Q: What does perturbation theory (r2SCAN) give for BaLaThCu3Sb4 (space group P1)?
A: The electronic relative permittivity εel provided to AMSET is 22.1.

Task: estimate the r2SCAN meta-GGA result for the (113) surface of TaOsSb3 (space group P-4c2) (remark: may be polar).
Answer: γ_surf 0.7 J/m²

Task: estimate the derived from first-order quasi-harmonic phonons in HSE06 (with r2SCAN's k-mesh correction) result for Zn2SiO4 (space group I-42d).
Answer: relaxation strength for thermoelastic damping at 300 K from HSE06 1.04 parts per thousand

Task: estimate the r2SCAN, from the optical spectrum result for Ca9Pd (space group Cmcm).
Answer: intraband plasma energy ħω_p 2.73 eV

Task: estimate the HSE06+D3 result for YSbS3 (space group Pnma).
Answer: calculated band gap 1.7 eV

Task: estimate the HSE06 hybrid DFT result for Cs2MgTiSi2 (space group P-4m2).
Answer: calculated smallest direct band-gap energy Eg,dir 1.00 eV

Q: What does r2SCAN+U, with HSE06's ε∞ give for NaGdFe2Ti4O12 (space group P42mc)?
A: The total (electronic + ionic) dielectric constant is 64.

Q: What does HSE06 hybrid DFT give for CuSbTeSe (space group P3m1)?
A: The calculated band gap including spin-orbit coupling is 0.83 eV and the signed distance to the hull of all other phases (positive above) is 37 meV per atom.

Task: estimate the r2SCAN meta-GGA result for Ti5ON4 (space group R-3m).
Answer: bulk elastic modulus 276 GPa

Q: What does r2SCAN meta-GGA give for PtSn2O6 (space group P42/mnm)?
A: The bulk elastic modulus is 224 GPa.

Task: estimate the r2SCAN with the coupling to phonons result for Hf6MoZn5 (space group Cmmm).
Answer: electronic specific heat coefficient γ calculated with r2SCAN 24.65 mJ/(mol K²)

Task: estimate the HSE06 with spin-orbit coupling result for GaGeSe (space group R-3m).
Answer: offset of the lowest direct bandgap above the fundamental bandgap (HSE06 hybrid functional with spin–orbit interaction) 0.00 eV and Eg(HSE06) − Eg(HSE06+SOC) 0.05 eV

Task: estimate the r2SCAN meta-GGA result for CuInS2 (space group P2/m).
Answer: atomic volume 22 Å³/atom
Experiment gives CuInS2 (I-42d) a volume of 21.20 Å³/atom (diffraction).

Task: estimate the r2SCAN+D4 result for CdS (space group P63/mmc).
Answer: atomic volume 24 Å³/atom
Experiment gives CdS (F-43m) a volume of 24.81 Å³/atom (diffraction).

Task: estimate the the Bethe-Salpeter equation (on r2SCAN's bands) result for K2Cu3S2Cl (space group R-3m).
Answer: S1 exciton binding energy (BSE) 0.422 eV, first bright exciton energy above S1 0.000 meV, offset above S1 of the lowest singlet exciton that is not optically dark 0.000 meV, total oscillator strength per unit volume of the lowest-energy bright exciton 2.17 per nm³, polarization-maximized oscillator strength of the lowest bright excitonic transition 3.2 per nm³ and singlet–triplet energy gap ΔEST 32.9 meV

Task: estimate the r2SCAN+U result for perovskite GdTiO3.
Answer: atomic volume 12 Å³/atom

Task: estimate the r2SCAN+rVV10 result for SrCa3Al2Ge2O12 (space group P-4m2) (remark: the magnetic order is undecided).
Answer: net magnetic moment μ 0.0 μB per atom

Q: What does r2SCAN meta-GGA give for CoGaGe (space group F-43m)?
A: The atomic volume is 15 Å³/atom.

Task: estimate the r2SCAN+rVV10 result for a Sr7Ge5N4(001) slab (space group P21/m).
Answer: vacuum work function 3.2 eV

Q: What does r2SCAN+rVV10 give for InPbBi (space group I41md)?
A: The atomic volume is 30 Å³/atom.

Task: estimate the r2SCAN meta-GGA result for Zr4Mo3Re2Tc3 (space group P-6m2).
Answer: formation energy per atom -0.3 eV/atom

Q: What does MPB, on r2SCAN with the gap of HSE06 give for zircon-type ThSiO4?
A: The shortest anomalous-dispersion wavelength λ_min of a waveguide is 537 nm.

Task: estimate the r2SCAN meta-GGA result for Zr2NbB6 (space group P6/mmm) (spin-orbit: if heavy).
Answer: minimum over directions of the phonon-limited resistivity ρ at 300 K (r2SCAN, with SOC correction if any) 7.21 μΩ·cm, maximum-to-minimum directional resistivity ratio from r2SCAN with any spin-orbit coupling correction 1.10, ρph(77 K) from Ziman's resistivity formula 0.58 μΩ·cm, temperature coefficient of the phonon-limited resistivity at 300 K (r2SCAN, with any spin-orbit correction) 0.474 % per K, r2SCAN Drude scattering time τ of electrons at 300 K, including any SOC correction 15.2 fs and ωp (r2SCAN + SOC correction, if any) 6.57 eV

Task: estimate the r2SCAN meta-GGA result for RbMoSbO6 (space group P41).
Answer: modulus of rigidity (G) 68 GPa and elastic modulus 166 GPa